Simulation summary

## Zr3TiAs4 (space group P3m1), at 7.5 GPa
HSE12 results
theoretical E_g: 0.00 eV

## CoFeReGe (space group #216)
LDA results
theoretical E_g: 0.00 eV

## TaZrSrBaO6 (space group #129)
HISS+SOC results
theoretical E_g: 0.00 eV

## tetragonal barium tungsten oxide
HSE06@PBE results
theoretical E_g: 6.48 eV

## Mg2Pd2Ga (space group Immm)
TM results
theoretical E_g: 0.00 eV

## CrAg3Te4 (space group Ima2)
mBEEF results
theoretical E_g: 0.00 eV

## Bi2PrCd3 (space group #164)
PBEsol results
theoretical E_g: 0.00 eV

## InZnAuSe3 (space group #9), ordering with P1 symmetry, 71% of pairs unlike
r2SCAN0 results
remark: doubtful
theoretical E_g: 1.03 eV

## zirconium(II) iodide (space group #148)
OFR2 results
theoretical E_g: 0.00 eV
observed: ZrI2 (α (β-MoTe2 type), P21/m): band gap 0.1 eV (approximate, electrical)

## C7H3ClN2O2 (space group P-1), at 3 GPa
GW (G0W0 from HSE06) results
theoretical E_g: 5.46 eV

## AlIr7 (space group #139)
HSE06 results
theoretical E_g: 0.00 eV

## radium oxide (space group #216)
HSE06 results
theoretical E_g: 2.65 eV

## Ga2SeSTe (space group #9), shear strain of +1.5% between the [010] and [001] directions
B1WC results
theoretical E_g: 2.77 eV

## Ge2TiTe4 (space group C2/m)
r2SCAN results
theoretical E_g: 0.00 eV

## SnTi3 (space group #221), (001) biaxial strain, ε = -1.6%
PBEsol results
theoretical E_g: 0.00 eV

## strontium digallide (space group #191), under uniaxial strain of +3% in the [1-100] direction
LAK results
theoretical E_g: 0.00 eV

## MgIn2SiSn2 (space group Ibam)
HSE06 results
theoretical E_g: 0.00 eV

## ordered Rb0.5Na0.5Mg0.5Cd0.5Bi (space group #25)
HSE06 results
theoretical E_g: 0.17 eV

## lead hafnium oxide (space group #46), shear strain of +1.5% between the [001] and [010] directions
PBEsol results
theoretical E_g: 1.93 eV
observed: unstrained PbHfO3 (perovskite, Pbam): band gap 3.4 eV (optical measurement)

## TiIn2F6 (space group #12)
RS-DDH results
theoretical E_g: 2.59 eV

## MnAl6 (space group Cmcm), -2.4% uniaxial strain along [010], other dimensions held
HSE06 results
theoretical E_g: 0.00 eV
observed: unstrained MnAl6 (Cmcm): band gap 0 eV (metallic, no gap)

## Zr2Sn2S7Se (space group P3m1)
rVV10 results
theoretical E_g: 0.58 eV

## ordered CoGa0.75Al0.25 (space group #166), under an applied pressure of 6 GPa
HSEsol results
theoretical E_g: 0.00 eV

## Al4Ni5Ti3 (space group #25)
LDA results
theoretical E_g: 0.00 eV